mBJ gives trigonal barium hafnium titanium oxide (Ba3HfTi2O9) (space group #164) (remark: doubtful) a reciprocal of the direction-averaged inverse hole effective mass of 1.395 m_e.

MACE-MPA-0 (machine-learned potential) gives HfZrO4 (space group C2/m) (-1% biaxial strain in the (010) plane) an E(ε) − E(0) of 2.595 meV per atom and a mean in-plane stress (negative in compression) of -3.774 GPa.

Measurements on Ge3 N4 (Fd-3m) find a shear modulus of 188 GPa (laser ultrasonics). DFT (PBEsol) gives cubic Ge3 N4 (space group #220) a Hill-averaged shear modulus GH of 100.7 GPa, an E_Hill of 256.5 GPa and an energy relative to the P63/m phase of 48.93 meV per atom.

PW91 predicts that cubic LiPd2Zn intermetallic (space group #225) has a calculated energy band gap of 0.00 eV.

r2SCAN meta-GGA predicts that Mg3Be3Zn2S8 (space group C2/m) has a calculated minimum direct energy gap of 2.265 eV.

LDA (VWN) predicts that rhombohedral Pb1 S2 Sb2 Te2 (space group #166) (remark: doubtful: the gap is so narrow that the bands may be crossed or inverted) has a calculated minimum direct energy gap of 0.059 eV.

DFT (PBE) gives Ni3S2 (space group R32) a (ρλ)_c of 18.54 10⁻¹⁶ Ω m².

MACE-MPA-0 (machine-learned potential) predicts that orthorhombic VCr2Sn intermetallic (space group #40) has a mean atomic volume of 14.8 A^3/atom.

DFT (PBE) gives hexagonal C2 Te1 Zn5 (space group #189) ((0001) biaxial strain, ε∥ = -3%, ε⊥ = 0) a softest optical mode frequency at q = 0 (negative if unstable) of 45.34 cm-1.

DFT-LDA gives cubic Al (space group #229) (remark: doubtful: it includes the strain energy of another functional's geometry) a structural energy difference ΔE relative to the hcp phase of 73.58 meV per atom.

DFT (PBEsol) predicts that InGa3Al2N6 (space group Cm) (+2% uniaxial strain along [010]) has an electron effective mass of 0.19 m_e.

DFT-LDA gives hexagonal MnPtGa intermetallic (space group #194) ((0001) biaxial strain, ε∥ = -2.4%, ε⊥ = 0) a density of states within about 0.2 eV of the Fermi energy of 0.539 states/eV per atom, a spin polarization around the Fermi energy of -29.03 %, a max. atomic spin moment ms of 2.841 Bohr magnetons, an E(ε) − E(0) of 27.73 meV per atom and a mean in-plane stress (negative in compression) of -14.12 GPa.